| formula | symmetry | case | method | remark | result | lab value |
|---|---|---|---|---|---|---|
| tantalum vanadium oxide TaVO4 | Cmmm | - | r2SCAN meta-GGA | - | E_form -2.92 eV atom⁻¹ | - |
| bismuth tantalum fluoride BiTaF8 | Cmmm | - | RPBE | doubtful: it includes the strain energy of another functional's geometry | E_form -2.62 eV atom⁻¹ | - |
| alpha-Bi2SeO5 | Aem2 | -1.5% biaxial strain in the (100) plane | rev-vdW-DF2 | - | calculated Eg 2.79 eV | - |
| GaAlSbBi | P3m1 | -0.75% biaxial strain in the (0001) plane | DFT (PBE) | - | volume 31.3 Å³ per atom | - |
| TiSeTe | - | sheet, +2% uniaxial strain along a shortest lattice vector, other dimensions held | DFT (PBE) | doubtful | electron work function 5.02 eV | - |
| Ti-Co compound TiCo | Pm-3m | - | r2SCAN meta-GGA | - | average DOS within approximately ±0.2 eV of the Fermi level 0.619 states/eV per atom; avg. Fermi velocity vF 4.091 10⁵ m/s; spin polarisation near the Fermi level 65.98 %; largest local spin magnetic moment μ_spin 1.378 μB | - |
| GeSi9 | Cm | - | DFT (PBE) | - | D_calc 2.596 g/cc; avg. NN distance rNN 2.374 Å; unit cell dimension a 12.90 Å; b-axis lattice constant 3.891 Å; unit-cell edge length c 9.528 Å; lattice angle β of the conventional cell 119.5 ° | - |
| V3P2Se3 | P-62m | - | DFT (PBEsol) | - | E_form -0.33 eV atom⁻¹ | - |
| MoVS2Te2 | P-6m2 | - | r²SCAN+rVV10 | - | average DOS within approximately ±0.2 eV of the Fermi level 0.229 states/eV per atom; spin polarisation near the Fermi level -65.13 %; largest local spin magnetic moment μ_spin 1.063 μB | - |
| cubic strontium zirconate | Pm-3m | - | vdW-DF-C09 | - | E_form -3.60 eV atom⁻¹ | SrZrO3 (Pnma): formation enthalpy -1767.3 kJ/mol (298 K) |
| hexagonal gadolinium oxide | P-3m1 | - | DFT (PBE) | without LO-TO splitting | ω_max(Γ) 452 cm^-1 | Gd2O3 (Ia-3): highest zone-centre phonon 569 cm⁻¹ (powder, Raman) |
| selenium | P3121 | -2.4% biaxial strain in the (0001) plane | HSE06@PBE | - | calculated direct gap Eg,dir 0.789 eV | unstrained Se (P3221): smallest direct gap 1.95 eV (at an unstated temperature) |